According to MACE-MPA-0 (machine-learned potential), BaAuInGe2 in I4mm has a stiffness matrix element C44 of 23.85 GPa, a VRH Poisson's ratio of 0.344, a longitudinal wave velocity of the polycrystalline aggregate of 3.166 km/s, a speed of sound (shear waves, polycrystal) of 1.542 km/s and a Debye temperature from elastic wave velocities of 175.2 K.

At the r²SCAN level, Ga6AlAsSb6 in Imm2, No. 44 (+1% strain applied along the [100] axis) shows a cell volume per atom of 28.1 Å3/atom.

According to r²SCAN, Pt2Zn2Si in P-3m1, No. 164 (at the lattice parameters of Pt2Zn2Ge) has an electron-phonon resistivity at 300 K of 15.1 uOhm cm.

At the rigid-ion Morse (force field) level, TiO2 in Ibam, No. 72 shows a cell volume per atom of 16.7 Å3/atom. When TiO2 (P42/mnm) is measured, the volume is 10.40 Å³/atom (diffraction).

According to HSE06, CuAgZnSiSTe3 in P1 has a computed Eg^dir of 1.158 eV.

At the mBJ level, ZnPbSn2P3Sb in P1, No. 1 (biaxially strained by +1% in the (100) plane, cell otherwise fixed) shows a computed Eg^dir of 1.051 eV.

At the r²SCAN level, chalcopyrite CuInSe2 in I-42d, No. 122 shows an a-axis lattice constant of 5.803 Å, a c lattice constant of 11.67 Å, a calculated density of 5.683 g cm⁻³, a mean nearest-neighbour (NN) spacing of 2.472 Å and a mean bond length at the Cu site for 4-fold coordination of 2.422 Å. Measurements on it find a = 5.8, c = 11.5 Å (chalcopyrite) and a density of 5.77 g/cm³ (chalcopyrite).

At the PBEsol level, ordered YZrZn1.5Cd0.5 in I4mm, No. 107 shows a longitudinal wave velocity of the polycrystalline aggregate of 4.399 km/s, a speed of sound (shear waves, polycrystal) of 2.233 km/s and a Debye temperature from elastic wave velocities of 272.2 K.